Formula, Symmetry, System, Functional, Remark, Result, experimental value
AgPt2Zn, "I-4m2, tetragonal", -, MS2, -, density of states within about 0.2 eV of the Fermi energy 0.556 states/eV per atom; average v_F 4.552 10⁵ m/s, -
Mg2SnGe2O8, C2/m, -, SevenNet-l3i5 (machine-learned potential), doubtful: the cell and its end members may not have kept one structure, enthalpy of mixing ΔH_mix from the C2/m end members Mg2Ge3O8 and Mg2Sn3O8 17.09 meV atom⁻¹, -
chalcopyrite AgGaS2, -, -3% biaxial strain in the (001) plane, r2SCAN, without LO-TO splitting, highest phonon wavenumber at q = 0 (without LO–TO splitting) 366 cm^-1, unstrained AgGaS2 (I-42d): highest zone-centre phonon = 368.3 cm⁻¹ (E(TO) mode)
YZrFeAl3, "R3m, rhombohedral", -, r2SCAN, -, density of states within about 0.2 eV of the Fermi energy 0.664 states/eV per atom; spin polarization near the Fermi level -13.95 %; largest atomic spin magnetic moment 2.757 μB, -
V5W3, "Cmmm, orthorhombic", -, HSE06, -, calculated bandgap 0.00 eV, -
wurtzite BeTe, P63mc, +1.2% biaxial strain in the (0001) plane, r2SCAN, -, calculated lowest direct bandgap 3.043 eV, unstrained BeTe (F-43m): smallest direct gap = 4.2 eV
Zr2CdN, "Cmcm, orthorhombic", -, r2SCAN+D3(BJ)+SOC, -, average volume per atom 16.7 Å³ per atom, -
YB2C2, "P4/mbm, tetragonal", -, PBEsol, -, intrinsic resistivity at 300 K 15.0 μΩ·cm, -
Al3Ge, "Pm-3m, cubic", -, vdW-DF2, -, lowest zone-center optical phonon frequency (negative if imaginary) -60.00 cm^-1, -
BaTlO6I, "P312, trigonal", -, HSE06, doubtful, m_h* (harmonic average over directions) 6.261 m_0, -
Zn2CdHgS4, "P-42m, tetragonal", -, PET-OMat-S (machine-learned potential), -, ΔH_f -0.58 eV atom⁻¹, -
LiRuO3, "P21/m, monoclinic", -, PBEsol, -, G_H 26.31 GPa; modulus of elasticity (Hill average) 69.09 GPa; Poisson's ratio (Hill) 0.313; v_L (polycrystal) 4.642 km s⁻¹; polycrystalline shear wave velocity 2.422 km s⁻¹; Debye temperature derived from elastic moduli 356.9 K, -
TlHfS2Cl, "P21/m, monoclinic", -3% uniaxial strain along [010], r2SCAN, -, cell length a 8.499 Å; b-axis length 3.588 Å; c 8.914 Å; crystallographic density D_x 6.108 g cm⁻³; mean NN distance 2.625 Å; minimum first-shell distance around S 2.490 Å, -
Mg2NiCu3, "R-3m, rhombohedral", -, PBEsol, -, ΔH_f -0.15 eV atom⁻¹, -
TiNbC2, "Pmm2, orthorhombic", -, RPA@r2SCAN, -, ΔH_f -0.17 eV atom⁻¹, -
BeCdO2, "I-42d, tetragonal", -2% uniaxial strain along [100], HSE06, -, calculated lowest direct bandgap 3.021 eV, -
In5N2PSb2, Imm2, -, HSE06, -, ΔH_f 0.12 eV atom⁻¹, -
Ca3Zn2P4, "C2/m, monoclinic", -, PBEsol, -, ΔH_f -0.89 eV atom⁻¹, -
GaAlSb2, "I-42d, tetragonal", -, PBEsol, doubtful, electron band mass 0.05 m_0, -
Ba4SeTe3, "Pmmm, orthorhombic", -2.4% biaxial strain in the (001) plane, PBEsol, -, strain energy per atom 9.606 meV atom⁻¹; mean in-plane normal stress in the tension-positive convention -1.656 GPa, -
CaZrPbO5, P-1, -, r2SCAN, -, average volume per atom 14.2 Å³ per atom, -
Cu2Si, R-3m, -, r2SCAN, -, intrinsic resistivity at 300 K 10.5 μΩ·cm, -
MoP, "Cmcm, orthorhombic", -, HSE06, -, average volume per atom 13.7 Å³ per atom, MoP (P-6m2): volume = 14.35 Å³/atom (diffraction)
Al4P3As, "P-4m2, tetragonal", -1% biaxial strain in the (001) plane, PBEsol on HSE06 bands + spin-orbit coupling, doubtful, isotropically averaged electron mobility μ_e at 300 K 685.8 cm²/Vs; out-of-plane electron mobility at 300 K under in-plane strain 876.0 cm²/Vs; isotropically averaged hole mobility (T = 300 K) 175.3 cm²/Vs; mean in-plane hole mobility at 300 K (plane of strain) 194.1 cm²/Vs; mobility of holes along the normal to the strained plane at T = 300 K 137.8 cm²/Vs, -
CdZnTe2, "Cm, monoclinic", -, HSE06, -, crystallographic density D_x 5.612 g cm⁻³; mean NN distance 2.707 Å; cell length a 14.87 Å; b-axis length 4.478 Å; c 7.808 Å; conventional-cell β 99.79 °, -
Cu2NiSn, "P4/mmm, tetragonal", -, HSE12s, -, calculated bandgap 0.00 eV, -
LuNiZn4, "P-6m2, hexagonal", -, PBEsol, -, in-plane ρλ product 13.16 10⁻¹⁶ Ω m²; product of resistivity and electron mean free path along the c direction 10.10 10⁻¹⁶ Ω m²; Poisson's ratio (Hill) 0.273; v_L (polycrystal) 4.577 km s⁻¹; polycrystalline shear wave velocity 2.559 km s⁻¹; Debye temperature derived from elastic moduli 343.4 K, -
In3Al2P3As2, "Imm2, orthorhombic", -, HSE06, -, average volume per atom 24.5 Å³ per atom, -
LaRh2B2O, "I4/mmm, tetragonal", -, HSE06, -, compression modulus 210 GPa, -
Hg4ZnS5, "I-4m2, tetragonal", -0.5% uniaxial strain along [100], r2SCAN, -, strain energy per atom 0.096 meV atom⁻¹; uniaxial tensile stress (negative in compression) -0.250 GPa, -
Sr4Mg4SiGe3, Pm, -, r2SCAN, -, average distance between Si and its 9 nearest neighbours 3.106 Å; average distance between Ge and its 9 nearest neighbours 3.112 Å, -
InAlGaP3, Cc, -, PBEsol, -, "orientationally averaged electronic relative permittivity ε_r,∞ 9.964; directionally averaged long-wavelength refractive index 3.156", -